Simulation summary

| crystal | symmetry | system | method | result | experimental value |
|---|---|---|---|---|---|
| trigonal MgGeN2 (magnesium germanium nitride) | P3m1 | - | GW (G0W0 from PBE) | calculated band gap 1.3 eV | MgGeN2 (Pna21): band gap 4.28 eV (film, optical transmittance) |
| InAlPSb | R3m | +2% biaxial strain in the (0001) plane | DFT-PBEsol | lowest optical phonon at the zone centre (negative if imaginary) 49.74 cm⁻¹ | - |
| monoclinic TiVSi4 | P2/c | - | DFT-r2SCAN | density of states within about 0.4 eV of the Fermi level 0.359 states/eV per atom | - |
| rhombohedral PbZn3Se2Te2 | R3m | - | DFT-PBE | formation energy -0.3 eV/atom | - |
| cubic ScTe (scandium monotelluride) | F-43m | - | PET-OMAD-S (machine-learned potential) | energy relative to the NiAs type structure 495.5 meV/atom | - |
| monoclinic HfGe3Si2N8 | Pm | - | MACE-MPA-0 (machine-learned potential) | formation energy -0.6 eV/atom | - |
| tetragonal Ba3Ca2Bi3 | P-4m2 | - | MACE-MPA-0 (machine-learned potential) | formation energy -0.7 eV/atom | - |
| shandite-type Ni3Sn2S2 | R-3m | +1% biaxial strain in the (10-10) plane, other dimensions held | PET-OMat-S (machine-learned potential) | energy relative to the unstrained cell 1.757 meV/atom; mean in-plane stress, positive in tension 1.619 GPa | - |